First-principles data

G0W0 from r2SCAN, plus r2SCAN's shift by spin-orbit coupling run on cubic BSb in F-43m, r2SCAN-optimized structure finished: calculated lowest direct bandgap = 3.09 eV
r2SCAN0 run on rhombohedral BiI3, based on the r²SCAN-rVV10 crystal structure finished: calculated lowest direct bandgap = 3.94 eV [lab value: smallest direct gap 1.96 eV (single crystal, spectroscopic ellipsometry)]
DD-RSH-CAM with spin-orbit coupling run on vacancy-ordered double perovskite Cs2SnBr6 in Fm-3m, based on the r²SCAN-rVV10 crystal structure finished: calculated lowest direct bandgap = 3.70 eV
HISS run on tetragonal Zn3As2 in P4_2/nmc, r2SCAN-optimized structure finished: calculated lowest direct bandgap = 0.88 eV [lab value: Zn3As2 (I41/acd): band gap 1.0 eV]